First-principles data

Within HSE06, SnO₂ in P3₂21 is found to have a calculated direct band gap of 3.351 eV. When SnO2 (P42/mnm) is measured, the band gap is 3.5 eV (n-type electrode).
Within HSE06, NaCdIrH6 in F-43m (remark: without LO-TO splitting) is found to have a highest-frequency Γ mode without LO–TO splitting of 2146 cm⁻¹.
Within SOGGA, monoclinic AlNbO₄ (under biaxial strain of -1% in the (001) plane) is found to have an E_strain of 3.239 meV per atom and a mean biaxial stress (tension positive) of -4.116 GPa.
Within PET-MAD-S 1.6 (machine-learned potential), KLa₂NbO₆ in C2/m (under biaxial strain of +1% in the (001) plane) is found to have an E_strain of 1.779 meV per atom and a mean biaxial stress (tension positive) of 1.786 GPa.
RbYO₂ in P6₃/mmc was studied in LAK, where its CBM effective mass equals 0.63 mₑ.
SrAgIn₂Ge in I4mm was studied in HSE06, where its near-Fermi-level density of states (DOS, window half-width ≈ 0.2 eV) equals 0.205 states/eV per atom.
Within rev-vdW-DF2, Rb4Li2BiSb in Amm2 (+1.5% uniaxial strain along [001]) is found to have an E_strain of 0.471 meV per atom and an axial stress under uniaxial loading (tensile positive) of 0.243 GPa.
chalcopyrite AgAlS₂ was studied in r²SCAN, where its theoretical density equals 3.903 g/cm^3, its mean nearest-neighbor separation equals 2.333 Å, its a equals 5.723 Å, its c equals 10.34 Å and its mean distance between the aluminum site and the 4 closest atoms equals 2.256 Å. In the lab, it shows a density of 3.94 g/cm³ (chalcopyrite) and a = 5.707, c = 10.28 Å (chalcopyrite, 298 K).
Within r²SCAN, ordered Mg₀.₈Zn₀.₂Se in I4/m (remark: doubtful) is found to have a m_h* (harmonic average over directions) of 0.597 mₑ.
Within BEEF-vdW, SrGeCl₆ in Fm3̄m is found to have a bulk modulus of 22 GPa.
Within LDA (VWN), HfNbZn₆ in P4/mmm is found to have a near-Fermi-level density of states (DOS, window half-width ≈ 0.2 eV) of 0.496 states/eV per atom.
AlB₂ in P6/mmm was studied in HSE06 (remark: without LO-TO splitting), where its highest-frequency Γ mode without LO–TO splitting equals 1014 cm⁻¹. In experiments on it, the highest zone-centre phonon is 980 cm⁻¹ (hexagonal AlB2-type, Raman scattering).